Simulation summary

Q: What does DFT (PBE) give for Ba2LaBiSe2 in I4/mmm?
A: The average volume per atom is 36.8 A^3/atom.

Task: estimate the r2SCAN+rVV10 result for BaYCuS₃ in Cmcm.
Answer: average volume per atom 22.8 A^3/atom

Experimentally, HfO2 (P21/c) has a volume of 11.53 Å³/atom (diffraction).
Task: estimate the r2SCAN meta-GGA result for anatase hafnia in I4₁/amd.
Answer: average volume per atom 14.0 A^3/atom

Task: estimate the r2SCAN+D4 result for Bi₂Ge₂TeSe₂S₂ in P3̄m1.
Answer: average volume per atom 26.0 A^3/atom